Calculated properties

1. YCu6In6 in Immm: r²SCAN mean Bader charge (Y) 1.55 e, mean Bader charge (Cu) -0.26 e, mean Bader charge (In) 0.00 e
2. Cu2S in R-3m: r²SCAN volume 20.0 Å³ per atom; vs experiment: Cu2S (P43212): volume = 15.02 Å³/atom (diffraction)
3. CaSb2F12 in C2: r2SCAN+rVV10 elastic constant (C11) 29.3 GPa, elastic constant (C12) 11.2 GPa, elastic constant (C13) 13.7 GPa, elastic constant (C22) 29.5 GPa, elastic constant (C23) 11.4 GPa, elastic constant (C33) 44.6 GPa
4. VWCr in I4mm: r²SCAN interband ε2 (0.5 eV) 60, interband ε2 (0.75 eV) 54, interband ε2 (1 eV) 43, interband ε2 (1.25 eV) 37, interband ε2 (1.5 eV) 30, interband ε2 (2 eV) 27
5. Ac2MnInO6 in C2/m: r2SCAN+U volume 13.8 Å³ per atom
6. TlLaP2Se6 in P21/c: r2SCAN+rVV10 calculated least direct gap 2.19 eV, calculated band gap with spin-orbit coupling 2.04 eV
7. In2SnTe2 in C2/m: r2SCAN+rVV10 interband ε2 (0.5 eV) 13, interband ε2 (0.75 eV) 18, interband ε2 (1 eV) 31, interband ε2 (1.25 eV) 36, interband ε2 (1.5 eV) 39, interband ε2 (2 eV) 35
8. Eu2ScNbO7 in Imma: r²SCAN nearest neighbours (Nb–O) 1.97 Å, nearest neighbours (Sc–O) 2.10 Å, nearest neighbours (Eu–O) 2.22 Å
9. NbPd3 in P6_3/mmc: r²SCAN reflectance (450 nm) 62 %, reflectance (550 nm) 61 %, reflectance (633 nm) 64 %, reflectance (650 nm) 64 %
10. Ag2SnSbSe4 in I4/mmm: r2SCAN+rVV10 permittivity at 633 nm (ε1) -5.0, permittivity at 633 nm (ε2) 19
11. Sr3In2Si2 in Immm: r²SCAN formation energy -0.51 eV per atom
12. Sc2CuAs in P2_1/m: r²SCAN elastic constant (C46) 4.7 GPa
13. Gd2MgO2Se2 in P4_2/nmc: r²SCAN largest spin moment within a sphere 6.85 μB, best other order less best altermagnet -4.8 meV per magnetic atom
14. Cs4Fe2O5 in C2/c: r2SCAN+U distance to the next valence band of its spin 0.00 eV
15. CaRh2PdB in P4/mmm: r²SCAN plasma frequency 3.71 eV, rms Fermi velocity 3.45 ×10⁵ m/s, resistivity times mean free path 14.2 ×10⁻¹⁶ Ω m², lowest plasma frequency 3.55 eV, highest plasma frequency 3.79 eV, resistivity times mean free path along best axis 13.2 ×10⁻¹⁶ Ω m²
16. Ba4In2F in I4/mmm: r²SCAN log moment slope with log volume 2.66, hydrostatic bulk modulus 23.2 GPa
17. Hf2Cu2Ga in P4/mbm: r²SCAN formation energy -0.31 eV per atom
18. FeCuP in P4/nmm: r²SCAN electrons per atom (filled shells, Fe 3d) 7.0, band centre from the Fermi level (filled shells, Fe 3d) -2.41 eV, electrons per atom (filled shells, Cu 3d) 9.7, band centre from the Fermi level (filled shells, Cu 3d) -3.31 eV, electrons per atom (filled shells, P 3p) 3.9, band centre from the Fermi level (filled shells, P 3p) -5.18 eV
19. CoMn2Fe3(PO4)6 in P1: r2SCAN+U electron density of states mass 6.2 m_e, effective density of conduction states at 300 K 3.9e+20 per cm³, distance to the next conduction band of its spin 0.48 eV, distance to the conduction bottom of the other spin 0.04 eV, hole mass 4.9 m_e, hole density of states mass 4.5 m_e
20. Hf2Zr3NbN6 in C2/m: r²SCAN daylight through a 10 nm film 44 %, width of hyperbolic range 0.00 eV, mean interband ε2 from 800 to 2500 nm 56
21. Ca3Pt4Al4 in I-43m: r²SCAN mean Bader basin volume (Ca) 14.8 Å³, mean Bader basin volume (Pt) 38.6 Å³, mean Bader basin volume (Al) 7.4 Å³
22. YAcCu2Ge2 in P-3m1: HSE06 calculated band gap 0.00 eV
23. La2NiPd4Sb3 in P-4m2: r²SCAN resistivity times mean free path along worst axis 58.6 ×10⁻¹⁶ Ω m²
24. Nb2Rh2In in P4/mbm: r²SCAN permittivity at 633 nm (ε1) 4.5, permittivity at 633 nm (ε2) 30
25. La5Sn2C2 in Pbam: r²SCAN shear modulus 24.9 GPa, Young's modulus 64.5 GPa, Poisson ratio 0.30, density 6.21 g/cm³, hydrostatic bulk modulus 51.0 GPa, universal anisotropy index 0.85
26. Rb2KEuCl6 in R-3m: HSE06 calculated least direct gap 2.72 eV
27. gold(I) cyanide in P6mm: r2SCAN + SOC valence spin splitting 5 meV, valence spin splitting coefficient α 0.31 eV Å, conduction spin splitting 32 meV, conduction spin splitting coefficient α 1.1 eV Å
28. Ag7Au in Fm-3m: r²SCAN permittivity at 633 nm (ε1) -17, permittivity at 633 nm (ε2) 1.4
29. Heusler HoPd2Sn: r²SCAN formation energy -0.92 eV per atom
30. WPd4 in R-3m: r²SCAN elastic constant (C11) 276 GPa, elastic constant (C12) 244 GPa, elastic constant (C13) 122 GPa, elastic constant (C33) 357 GPa, elastic constant (C44) 58.2 GPa, elastic constant (C14) -27.6 GPa
31. AlAs3O9 in Cc: r²SCAN electron effective mass 0.54 electron masses
32. TaVRuAl in F-43m: r2SCAN + SOC spin magnetisation 0.58 T